Calculated properties

According to SevenNet-0 (machine-learned potential), tetragonal CaSrBa2O4 in P4/mmm has a bulk elastic modulus of 76 GPa. At the r²SCAN level, a neutral vacant Fe site (site 1 of 4) in tetragonal Co3Fe13 in P4/mmm (cell size N_atoms = 32) (remark: doubtful) shows a net μ_spin per cell of 77.63 μ_B. According to r²SCAN, Y4Ir3Au in P4/mmm has a lattice constant a of 3.395 Å and a c lattice constant of 14.38 Å. According to GGA-PBEsol, a neutral vacant Se site in monoclinic Cd4S3Se in Pm (vs. pure elements, 32 atoms/cell) has an E_form of 2.51 eV. At the r²SCAN+SOC level, neutral antisite Ga on the In sublattice in tetragonal GaInAs2 in P-4m2 (vs. pure elements, 32 atoms/cell) shows an E_form of -0.12 eV. At the HSE level, a neutral vacant Cs site in vacancy-ordered double perovskite caesium zirconium chloride (cell size N_atoms = 36) (remark: doubtful: the k-mesh, or the interpolation on it, may be too coarse) shows a calculated largest Eg near the Fermi energy of 3.534 eV. As measured, Cs2ZrCl6 (Fm-3m) has an optical gap of 4.77 eV (nanostructure, UV-visible absorption onset). According to r²SCAN, a neutral vacant S site (site 4 of 4) in triclinic Ag2SbAlS4 in P1 (vs. pure elements, 32 atoms/cell) (remark: doubtful: it includes the strain energy of another functional's geometry) has an E_form of 1.35 eV. According to GGA-PBEsol, trigonal Ta10Ge7 (10-11) in P-31m (8.4 Å thick film) has a WF of 4.05 eV. According to r²SCAN, Ru replacing Rh (site 1 of 2) in tetragonal Rh3Ir in I4/mmm (1-in-24 replacement) has a D(E) averaged from about 0.4 eV below to about 0.4 eV above EF of 1.150 states/eV per atom. At the SG4 level, monoclinic Pt2La5 in C2/c (remark: doubtful: it includes the strain energy of another functional's geometry) shows a formation enthalpy of -0.63 eV per atom. At the vdW-DF3-opt1 level, cubic InPtSr (001) in P2_13 (14.0 Å thick film) (remark: doubtful: it includes the strain energy of another functional's geometry) shows a surface energy of 0.85 J m⁻². At the PET-OMAD-S (machine-learned potential) level, YScIrZn in F-43m shows a formation enthalpy of -0.64 eV per atom. At the GGA-PBEsol level, tetragonal PtRhW (110) in I4mm (7.8 Å thick film) shows a D(E) averaged from about 0.2 eV below to about 0.2 eV above EF of 0.963 states/eV per atom. According to DFT-LDA, Pd replacing Si in tetragonal silicon(IV) sulfide in I-42d (1-in-8 replacement) has a net μ_spin per cell of 1.998 μ_B and a largest single-site spin moment (m_max) of 0.527 μ_B. According to r²SCAN, monoclinic Ni8PtCo2 (001) in C2/m (10.7 Å thick film) has a WF of 4.27 eV. According to r²SCAN-L, tetragonal Ga4RhSc5 (110) in P4/mmm (9.3 Å thick film) has a WF of 3.75 eV.